Compound, Space group, Case, Functional, Atomic volume [A^3/atom], expt.
HfTe2, P-3m1, -, rev-vdW-DF2, 31.1, -
Ag6InSn, P4/mmm, (001)-plane biaxial strain: -1.5%, PBE, 19.1, -
wurtzite BeTe, -, (0001)-plane biaxial strain: -2.25%, vdW-DF-C09, 21.4, -
Li3Bi2PS6, P-3m1, -, SevenNet-l3i5 (machine-learned potential), 19.9, -
AlBN2, P-6m2, -, PBE+D3(BJ), 12.1, -
NiCu5Al2, R-3m, -, BLYP, 13.0, -
Ba2PbSnSe6, P4/mmm, -, SevenNet-l3i5 (machine-learned potential), 31.4, -
HgBe7Te8, Pm, -, PBEsol, 23.5, -
ordered InTe0.5S0.5, Fdd2, -, PET-MAD-S 1.6 (machine-learned potential), 29.4, -
Ti2PdAu, Pmm2, uniaxial [001] strain of -0.75%, PBEsol, 15.6, -
greenockite (CdS), -, (10-10)-plane biaxial strain: +2%, PBEsol, 25.2, unstrained CdS (P63mc): volume = 25.12 Å³/atom (diffraction)
SnGeSc4Te8, C222, (001)-plane biaxial strain: +1%, PET-OMAD-S (machine-learned potential), 29.3, -